Computed values

Q: What does r²SCAN give for stannite Cu2ZnGeTe4 (+1% (110) biaxial strain)?
A: The mean atomic volume is 27.5 Å^3/atom.

Q: What does r2SCAN+rVV10 give for Ca2NiGa3Al4 [P-4m2]?
A: The mean atomic volume is 18.7 Å^3/atom.

Task: estimate the r²SCAN result for CrAu7 [P4/mmm].
Answer: mean atomic volume 17.3 Å^3/atom

Q: What does r²SCAN give for BaSrLi2S2F2 [P4mm]?
A: The mean atomic volume is 18.7 Å^3/atom.

Task: estimate the HSE06 result for hexagonal USi2 (+2% (10-10) biaxial strain).
Answer: mean atomic volume 18.7 Å^3/atom
In experiments on unstrained USi2 (P6/mmm), the volume is 20.08 Å³/atom (diffraction).

Q: What does LDA give for Ag2PbSiO4 [I-4]?
A: The mean atomic volume is 13.7 Å^3/atom.

Task: estimate the TM result for Au2HgSiS3Se [Cm].
Answer: mean atomic volume 22.5 Å^3/atom

Q: What does GGA-PBEsol give for CdHg2S2Se [Cmc2_1]?
A: The mean atomic volume is 26.4 Å^3/atom.

Q: What does PET-MAD-S 1.6 (machine-learned potential) give for CdScAlSe2Te2 [C2]?
A: The mean atomic volume is 31.3 Å^3/atom.

Q: What does HSE06 give for Sc5Co4In [P4/mmm] (remark: doubtful)?
A: The mean atomic volume is 17.7 Å^3/atom.

Q: What does r2SCAN+rVV10 give for CrTa4NbSi6 [P2/m]?
A: The mean atomic volume is 16.6 Å^3/atom.

Task: estimate the PET-OMAD-S (machine-learned potential) result for TiMoRuIr5 [Pmm2].
Answer: mean atomic volume 14.1 Å^3/atom

Task: estimate the r2SCAN+rVV10 result for CaNi2Sb2O4Se2 [I4/mmm] (under uniaxial strain of +2.4% in the [110] direction).
Answer: mean atomic volume 16.4 Å^3/atom

Task: estimate the GGA-PBEsol result for CoN [F-43m] (+2% biaxial strain in the (110) plane).
Answer: mean atomic volume 9.5 Å^3/atom

Q: What does PET-OMat-S (machine-learned potential) give for Ti2WAl2 [C2/m] (at 5 GPa)?
A: The mean atomic volume is 15.6 Å^3/atom.

Q: What does r2SCAN+rVV10 give for Pb4Cd2O4BrCl3 [P1] (-1.5% biaxial strain in the (010) plane)?
A: The mean atomic volume is 21.4 Å^3/atom.